Computed values

formula & symmetry & system & observed & method & remark & cell volume per atom [Å3/atom] \\
\hline
Au$_{2}$C$_{3}$S$_{3}$ & #2 & - & - & PBEsol & - & 17.3 \\
LuSiO & #166 & - & - & B3LYP & - & 16.8 \\
Cs$_{2}$Lu$_{2}$Bi$_{2}$S & #139 & - & - & PET-MAD-S 1.6 (machine-learned potential) & - & 38.3 \\
V2CoMg & F-43m & - & - & BEEF-vdW & - & 13.9 \\
Pb$_{2}$Hg$_{2}$SSe$_{3}$ & #160 & - & - & PBE0 & - & 33.1 \\
PbHgS$_{2}$ & #123 & - & - & PET-OMat-S (machine-learned potential) & - & 25.6 \\
Lu$_{2}$NBi & #129 & pressurized to 4 GPa & - & HISS & - & 21.0 \\
Si$_{2}$GeO$_{6}$ & #21 & - & - & rigid-ion Morse (force field) & - & 14.9 \\
WNi$_{2}$Si$_{3}$ & #26 & -1.5% biaxial strain parallel to (100) & - & PBEsol & - & 12.5 \\
Na$_{2}$ScCoO$_{4}$ & #10 & - & - & r²SCAN & - & 10.5 \\
Li2MnSiSe4 & I-4 & - & - & PBEsol & - & 23.0 \\
C$_{6}$H$_{6}$S$_{6}$ & #14 & +0.8% [010] uniaxial strain & unstrained C6H6S6 (P21/c): volume = 13.81 Å³/atom (293 K, diffraction) & rVV10 & - & 13.4 \\
Cs2La2TeSe3 & P3m1 & - & - & r²SCAN & - & 38.1 \\
Cs2NaMnH6 & P-3m1 & +1.5% biaxial strain in the (0001) plane & - & MACE-MPA-0 (machine-learned potential) & - & 19.3 \\
MgTi$_{2}$O$_{4}$ & #63 & - & - & PBEsol & - & 9.6 \\
ruthenium & - & -1.5% [11-20] uniaxial strain & unstrained Ru (P63/mmc): volume = 13.55 Å³/atom (diffraction) & SevenNet-0 (machine-learned potential) & - & 13.9 \\
indium(I) selenide & #58 & pressurized to 4 GPa & - & r²SCAN & - & 25.8 \\
Ag$_{2}$Se$_{3}$ & #71 & - & - & LDA & - & 22.0 \\
V$_{6}$Cu$_{3}$Ag & #38 & -1% biaxial strain parallel to (100) & - & r²SCAN & - & 13.0 \\
CrCo & #166 & - & - & mBEEF & - & 10.4 \\
Au3Cu & Pmmn & - & Au3Cu (Pm-3m): volume = 17.07 Å³/atom (diffraction) & HSE06 & - & 16.4 \\
Ca$_{2}$CoPt$_{3}$ & #166 & - & - & MACE-MPA-0 (machine-learned potential) & not the ground state & 18.2 \\
Co$_{3}$Zn$_{2}$B$_{2}$ & #65 & - & - & PBEsol & - & 9.6 \\
LaMgGeI & R-3m & - & - & rev-vdW-DF2 & - & 31.3 \\
SnSe & P21/m & -1% uniaxial strain along [100] & unstrained SnSe (Fm-3m): volume = 27.27 Å³/atom (diffraction) & r2SCAN+rVV10 & - & 26.7 \\
CsRbHg$_{4}$As$_{2}$ & #25 & - & - & MACE-MPA-0 (machine-learned potential) & - & 35.4 \\
LaAlTiO$_{5}$ & #15 & -1.5% biaxial strain parallel to (001) & - & PBEsol & - & 12.1 \\
WVTe$_{4}$ & #8 & - & - & rVV10 & - & 26.0 \\
ZnHg$_{4}$Se$_{2}$Te$_{3}$ & #8 & - & - & r²SCAN & - & 31.5 \\
In$_{4}$BNP$_{4}$ & #160 & -1.2% [0001] uniaxial strain & - & PET-OMat-S+D3(BJ) (machine-learned potential) & - & 20.4 \\
Y$_{2}$InGa$_{2}$As$_{5}$ & #107 & - & - & MACE-MPA-0 (machine-learned potential) & - & 22.6 \\
perovskite SrNbNO$_{2}$ & - & - & - & r²SCAN & - & 13.0 \\